DFT results

## GaSc₂Sr₂BaLiAs₂O₅ [I4̄m2]
r²SCAN results
calculated band gap: 1.4 eV

## GeSeS3 [P1]
r2SCAN+rVV10 results
calculated band gap: 1.5 eV

## SiO2 [I-43m]
HSE06 results
calculated band gap: 7.5 eV
experiment: SiO2 (phase not stated): band gap 9.0 eV (indirect)

## Co₂Li₂Na₄O₅ [P4₂/mnm]
HSE06 results
calculated band gap: 3.2 eV

## I-copper tungsten sulfide
DD-r2SCANH with spin-orbit coupling results
calculated band gap: 2.8 eV
experiment: band gap 2.1 eV (powder, diffuse reflectance)

## Y₃BaK₃Te₇ [P3m1]
HSE06 results
calculated band gap: 1.0 eV

## zincblende magnesium monosulfide
DD-RSH-CAM results
calculated band gap: 5.6 eV

## Al₂CuPN₄ [Pc]
HSE06 results
calculated band gap: 3.8 eV

## RuSr₃O₅ [Pnma]
r²SCAN results
calculated band gap: 0.9 eV

## GaFe₃O₆ [Pna2₁]
HSE06 results
calculated band gap: 3.5 eV

## In₃Sc₃N₂O₂F₂₀ [P1̄], start: r²SCAN
GW (G0W0@r2SCAN) results
calculated band gap: 7.0 eV

## GaScMnYO₆ [P31m]
HSE06 results
calculated band gap: 2.7 eV

## Ga2TeSe [Cm]
G0W0 with spin-orbit coupling results
calculated band gap: 1.5 eV
experiment: GaTe0.5Se0.5 (alloy, monoclinic, C2/m): band gap 1.8 eV (nanostructure, photoluminescence)

## Ti2ON2 [P1]
an optimally tuned hybrid results
calculated band gap: 1.7 eV

## Hg₂Li₄O₃ [C2/m]
HSE06 results
calculated band gap: 1.4 eV

## Cr₃O₅ [P1̄]
r2SCAN+U results
calculated band gap: 1.7 eV

## MgLi₄Cs₆As₂₈ [Fd3̄m]
HSE06 results
calculated band gap: 1.6 eV

## Y₂Gd₂LaCaKO₅Cl₆ [Cm]
HSE06 results
calculated band gap: 1.1 eV

## NiZn₂Mg₂O₅ [R3̄m]
r2SCAN+U results
calculated band gap: 2.8 eV

## OsAlO₄ [C2/m]
HSE06 results
calculated band gap: 1.6 eV

## Fe₃Sc₂Si₃ [Cmmm]
r²SCAN results
calculated band gap: 0.0 eV

## La2WO6 [Pbca]
r2SCAN+rVV10 results
calculated band gap: 3.6 eV

## MgZnSb2 [P42/mmc]
r2SCAN+rVV10 results
calculated band gap: 0.0 eV

## NbFe₂Sb [P2₁/c]
r2SCAN+rVV10 results
calculated band gap: 0.0 eV

## Sn₄Sr [R3̄m]
r2SCAN+rVV10 results
calculated band gap: 0.0 eV
experiment: Sn4Sr (Cmcm): band gap 0 eV (a metal, no gap)

## LiMo₃Se₃ (lithium molybdenum selenide) [P3̄]
HSE06 results
calculated band gap: 0.4 eV

## BiAc₃S₃ [R3c]
HSE06 results
calculated band gap: 1.1 eV

## Na15Sn4ReO18F2 [P-1]
GW (G0W0@HSE06) results
calculated band gap: 5.3 eV

## ZrN [P63/mmc]
HSE06 results
calculated band gap: 0.0 eV
experiment: ZrN (NaCl type, Fm-3m): band gap 0 eV (a metal, no gap)

## MoGaYO₆ [P2₁/c]
r2SCAN+rVV10 results
calculated band gap: 3.5 eV

## Fe₁₇Rb₁₃O₃₂ [I4̄]
HSE06 results
calculated band gap: 2.8 eV

## CrTiF8 [C2/c]
r2SCAN+U+rVV10 results
calculated band gap: 1.2 eV